Calculated properties

orthorhombic IrNiSi₂ (100) (space group #31), d_slab = 5.2 Å / LDA / work function Φ 4.8 eV
cubic germanium(IV) nitride (space group #220) / revPBE+D3(BJ) / calculated max. energy gap near EF 1.582 eV / calculated ε(lowest unoccupied) − ε(highest occupied) 1.582 eV
RuIr2NiAl4 (space group R-3m), (10-10) surface, 6.0 Å film / PBE (remark: doubtful: it includes the strain energy of another functional's geometry) / surface energy per unit area 2.3 J m-2
Sr2HfSiO6 (space group Fm-3m) / HSE06@PBE / calculated band gap 6.2 eV
monoclinic ordered MoS₁.₅Se₀.₅ (space group #11) / GLLB-SC / calculated band gap 1.3 eV; vs observed: MoS1.5Se0.5 (alloy, P63/mmc): optical gap 1.79 eV (1 layer, photoluminescence)
tetragonal ClCs₂I₅Sn (space group #107) / PBE / ΔEf -1.2 eV per atom
hexagonal tripotassium phosphide (10-11) (space group #194), d_slab = 8.9 Å / PBE+D3 / IP 2.2 eV
orthorhombic ordered SnS₁.₅Se₀.₅ (space group #44) / PET-OMat-S (machine-learned potential) / ΔEf -0.4 eV per atom
monoclinic GeMgO₂ (space group #6) / LDA / calculated band gap 1.8 eV
MgW (space group Cmmm), (100) surface, 11.8 Å film / PBE / surface energy per unit area 1.8 J m-2
trigonal Al₂InN₂P (11-20) (space group #156), d_slab = 6.9 Å / r2SCAN / electron affinity 4.3 eV
MgO (space group Fm-3m), (110) surface, 7.5 Å film / PBE / nearest-neighbor distance averaged over all atoms 2.052 angstrom / z_max − z_min of the slab's atomic positions 5.918 angstrom / minimum interatomic distance 2.022 angstrom
tetragonal Fe₃MnNiPt (space group #99) / LDA (remark: doubtful) / D(E) averaged from about 0.2 eV below to about 0.2 eV above EF 0.945 states/eV per atom / spin polarization near EF -3.92 % / largest on-site spin moment 2.565 μB
AlCTi₂ MAX phase, aluminum-site germanium (GeAl), 12.5% Ge-doped / PBE / D(E) averaged from about 0.4 eV below to about 0.4 eV above EF 0.371 states/eV per atom
monoclinic BiS₂Se₂Ta (space group #8) / LDA (remark: doubtful: it includes the strain energy of another functional's geometry) / ΔEf -0.5 eV per atom
GeAsSe (space group Pnna), sheet, 3 layers / PBE+D3(BJ) / harmonic mean of the directional hole effective masses 1.303 m0
marcasite-type ruthenium diantimonide (space group #58), neutral ruthenium antisite on the antimony site (RuSb), 24-atom cell, Sb-rich growth conditions / PET-OMat-S (machine-learned potential) / formation energy E_f 3.6 eV
orthorhombic AsRuSb (space group #31), at a (010) biaxial strain of -1%, indices referred to the ordered structure's axes / PBE / lattice parameter a 3.092 angstrom / cell length b 6.528 angstrom / unit cell dimension c 5.693 angstrom
GST-124, two-dimensional (2D) nanosheet / PBE / lattice parameter a 4.266 angstrom / distance between the outermost atomic planes 11.15 angstrom
B3 aluminium arsenide / LDA / calculated max. energy gap near EF 1.391 eV / calculated ε(lowest unoccupied) − ε(highest occupied) 1.391 eV; vs observed: band gap 2.2 eV (zinc blende, 300 K)
orthorhombic BiO₄Re (space group #63) / TPSS (remark: doubtful) / D(E) averaged from about 0.4 eV below to about 0.4 eV above EF 0.234 states/eV per atom
tetragonal As₂Ga₃Sb (100) (space group #119), d_slab = 8.2 Å / PBEsol / calculated band gap 0.7 eV
monoclinic CdHf₄Pt (100) (space group #12), d_slab = 5.6 Å / PBEsol / surface energy per unit area 2.7 J m-2
rhombohedral ordered Ta₀.₅Nb₀.₅C (11-20) (space group #166), d_slab = 9.5 Å / PBEsol (remark: doubtful: it includes the strain energy of another functional's geometry) / surface energy per unit area 3.5 J m-2